Compound  Symmetry  System  Method  Cell volume per atom [Å³ per atom]  measured
SrCaMgAs2  Cmc21  -  HSE06  26.7  -
trigonal ordered ZnS0.5Se0.5  P3m1  P = 4 GPa  LDA+U  18.8  -
cubic Y3MgO  Pm-3m  -  r2SCAN  22.6  -
tetragonal Sn2InAg  P4/mmm  -  AM05  23.5  -
monoclinic HgIn4SeTe2  P2/m  -  PET-MAD-S 1.6 (machine-learned potential)  28.2  -
orthorhombic ordered SrSe0.8Te0.2  Immm  +2.4% [001] uniaxial strain  PBEsol  31.3  -
rhombohedral CuGePO  R3m  -  LDA  15.1  -
orthorhombic ordered PbSe0.5S1.5  Fmm2  -  BEEF-vdW  25.8  -
orthorhombic RhAl  Cmmm  -  PBEsol  13.1  -
Ba3SrAg4Se6  Cm  -  PET-OMat-S (machine-learned potential)  28.5  -
CsCl-type RuV  -  -  OFR2  13.2  volume 13.50 Å³/atom (diffraction)
tetragonal InLa2CaO  P4/mmm  -  r2SCAN  25.3  -
tetragonal SnCd2Mg  P4/mmm  -  SevenNet-l3i5 (machine-learned potential)  23.8  -
orthorhombic Ru5Ta  Amm2  -  HSE12s  13.8  -
PbSnSSe  R3m  +0.8% biaxial strain in the (0001) plane  PBE0-1/3  27.0  -
trigonal Zn2Mg2S3Te  P3m1  -  r2SCAN0  23.3  -
tetragonal Al2VZr  P4/mmm  -  r2SCAN  16.6  -
hexagonal Al5PdY3  P-62m  -  PET-MAD-S 1.6 (machine-learned potential)  20.6  -
CaCd2Zn2Te5  R3m  +0.75% uniaxial strain along [0001]  r2SCAN  34.1  -
monoclinic KO2Cl  C2/c  -  HSE06  21.6  KO2Cl (Cmcm): volume 18.07 Å³/atom (293 K, diffraction)
tetragonal InPS4  I-4  -  PET-OMat-S (machine-learned potential)  26.3  volume 23.87 Å³/atom (diffraction)
cubic ordered Sn0.125Si0.875C  F-43m  -  LDA  10.8  -
tetragonal InAg2BS4  I-4  -  PBEsol  19.6  -
orthorhombic Ag2ZrY  Amm2  -  PBEsol  21.2  -